Task: estimate the HSE06@PBE result for Hf2IrAgSn2 (space group No. 160).
Answer: computed smallest direct gap 1.712 eV

Q: What does LAK give for TiWN2 (space group No. 123)?
A: The density of states within about 0.2 eV of the Fermi level is 0.490 states/eV per atom.

Task: estimate the MACE-MPA-0 (machine-learned potential) result for Sr2HfZrO6 (space group No. 123).
Answer: volume 14.5 Å³/atom

Task: estimate the HSE06 result for CuAlTi2O6 (space group No. 146) (under uniaxial strain of -3% in the [1-100] direction, other dimensions fixed).
Answer: computed band gap 2.11 eV

As measured, GaS (P63/mmc) has a volume of 21.57 Å³/atom (diffraction).
Task: estimate the PBE+D3(BJ) result for beta-GaS.
Answer: volume 21.8 Å³/atom

Task: estimate the PBE+U result for Cs4MnPd3F12 (space group No. 166).
Answer: lattice constant a 6.343 Å and lattice constant c 31.98 Å

Task: estimate the r2SCAN result for TaWCr2P4 (space group No. 38) (at a pressure of 3 GPa).
Answer: longest distance from Cr to its first shell of neighbours 2.374 Å and change in volume -1.381 %

Task: estimate the MACE-MPA-0 (machine-learned potential) result for WHfS4 (space group I-4).
Answer: energy of formation -0.68 eV/atom

Q: What does PBEsol give for MnZr2MoB8 (space group Pmmm)?
A: The energy of formation is -0.67 eV/atom.

Experimentally, Si3N4 (P63/m) has a highest zone-centre phonon of 1047 cm⁻¹ (Raman).
Q: What does MACE-MPA-0 (machine-learned potential) give for gamma-Si3N4 (remark: without LO-TO splitting)?
A: The top optical phonon is 939 cm-1.

Q: What does rigid-ion Morse (force field) give for MgZnSi2O6 (space group C2/c) (+1.5% shear strain between [100] and [010])?
A: The energy relative to the unstrained cell is 0.366 meV/atom and the shear stress is 0.706 GPa.

Task: estimate the PBE result for Ga5Sc3N8 (space group P3m1) (on the lattice of Ga5Al3N8).
Answer: lowest optical phonon at the zone centre (negative if imaginary) 31.26 cm⁻¹, mean electronic relative permittivity 6.149, long-wavelength refractive index (mean over directions) 2.480 and birefringence (extraordinary less ordinary index) -0.016

Q: What does r2SCAN give for WVSe2Te2 (space group P3m1) (on the lattice of WMoSe2Te2)?
A: The density of states within about 0.4 eV of the Fermi level is 0.230 states/eV per atom, the spin polarisation near the Fermi level is -2.84 % and the largest spin moment on one atom is 1.057 μB.

Q: What does PBEsol give for La2TiInO6 (space group No. 123)?
A: The energy of formation is -2.78 eV/atom.

When Ba2NiWO6 (Fm-3m) is measured, the volume is 13.12 Å³/atom (diffraction).
Task: estimate the MACE-MPA-0 (machine-learned potential) result for Ba2NiWO6 (space group No. 225).
Answer: volume 13.8 Å³/atom

Task: estimate the r2SCAN result for CdNi2F8 (space group No. 97).
Answer: net moment 0.18 μB/atom

Q: What does LDA give for Ge3Si5 (space group No. 8) (ε_[100] = +1.5%, uniaxial) (remark: without LO-TO splitting)?
A: The top optical phonon is 487 cm-1.

Q: What does WC give for Sr2TiNbO6 (space group P4/mmm) (+1.5% biaxial strain in the (001) plane, other dimensions held)?
A: The density of states within about 0.2 eV of the Fermi level is 0.198 states/eV per atom.

Q: What does AM05 give for Mg2SSe (space group No. 115)?
A: The bulk modulus is 51 GPa.

Task: estimate the MACE-MPA-0 (machine-learned potential) result for Cs2SnGeBr3Cl3 (space group No. 47).
Answer: volume 35.7 Å³/atom

Task: estimate the PET-OMat-S (machine-learned potential) result for Hg3SeTe2 (space group No. 20).
Answer: energy relative to the I-4m2 order -2.793 meV/atom

Task: estimate the LDA result for Pb2OF5 (space group No. 12).
Answer: hole mass (harmonic mean over directions) 1.832 m_e

Task: estimate the MACE-MPA-0 (machine-learned potential) result for Al2NP (space group No. 115) (cell parameters taken from Ga2NP).
Answer: shear modulus (Hill average) 46.92 GPa, Young's modulus (Hill average) 118.6 GPa, elastic constant C11 126.7 GPa, elastic constant C12 40.48 GPa, elastic constant C13 72.70 GPa and elastic constant C33 141.1 GPa

Measurements on unstrained Mn3SnN (perovskite, Pm-3m) find a saturation moment per atom of 0.396 μB (ferromagnetic, per Mn atom).
Q: What does PBE give for Mn3SnN (space group No. 166) ((0001) biaxial strain, ε = +1%)?
A: The net moment is 0.00 μB/atom.